How well do first-principles methods describe Hg11Ga4As4Br16 (C2/m)?

Volume
- calculated, r2SCAN+rVV10: 31.89 Å³/atom
- expt.: 31.84 Å³/atom (diffraction)